compound & symmetry & system & observed & theory & remark & result \\
\hline
CuBi(112̄0) & P6₃/mmc & film 6.5 angstroms in thickness & - & PBEsol & - & avg. NN distance rNN 2.654 Å; vertical distance between the film's topmost and bottommost nuclei 4.362 Å; shortest nearest-neighbor distance 2.545 Å \\
Ga₄AlAs₅ & Imm2 & - & - & r2SCAN & - & formation energy -0.49 eV/atom \\
PbSn4Te5 & I4/mmm & - & - & r2SCAN & - & lattice parameter a 4.533 Å; c 32.02 Å \\
ScSbSe₂Te & R3m & two-dimensional structure, 1L & - & vdW-DF-cx & doubtful & E_vac − E_VBM 5.21 eV \\
Na2Li4InSb & R-3m & - & - & r2SCAN & - & mean density of states in a window of roughly ±0.4 eV centred on EF 0.313 states/eV per atom \\
GaAl₃P₃As(112̄0) & R3m & film 3.9 angstroms in thickness & - & PBEsol & - & E_vac − E_VBM 5.85 eV \\
Nb2AsP & Imm2 & (010) surface, 3.4 Å film & - & RPBE & doubtful: it includes the strain energy of another functional's geometry & surface energy σ 1.59 J/m^2 \\
Mg₂AsH & P4/mmm & - & - & r2SCAN & - & mean density of states in a window of roughly ±0.4 eV centred on EF 0.039 states/eV per atom \\
MgP₂O₆ (magnesium metaphosphate) & C2/m & - & - & PBEsol+U & - & directionally averaged hole effective mass (harmonic mean) 1.950 m₀ \\
Ti₂Al₂CN(010) & Imm2 & film 8.3 angstroms in thickness & - & PET-MAD-S 1.6 (machine-learned potential) & - & surface energy σ 1.48 J/m^2 \\
InAlGa₂O₆ & R3 & - & - & PBE+D3(BJ) & doubtful: it includes the strain energy of another functional's geometry & formation energy -2.06 eV/atom \\
Si₂CGe & P3m1 & - & - & LDA & - & mean density of states in a window of roughly ±0.2 eV centred on EF 0.237 states/eV per atom \\
rock-salt LaSe & Fm-3m & - & - & r2SCAN & - & mean density of states in a window of roughly ±0.4 eV centred on EF 0.588 states/eV per atom \\
CdI2-type hafnium disulfide & - & - & band gap 1.99 eV (1T, CdI2-type, 300 K, optical absorption) & GLLB-SC & - & theoretical energy band gap 2.09 eV \\
Ga₃Te₂Se & Cm & two-dimensional structure, 1L & - & PBE+D3(BJ) & - & electron affinity (EA) 3.55 eV \\
MgIn2 & C2/m & (010) surface, 4.3 Å film & - & r2SCAN+D3(BJ) & - & vacuum work function 3.78 eV \\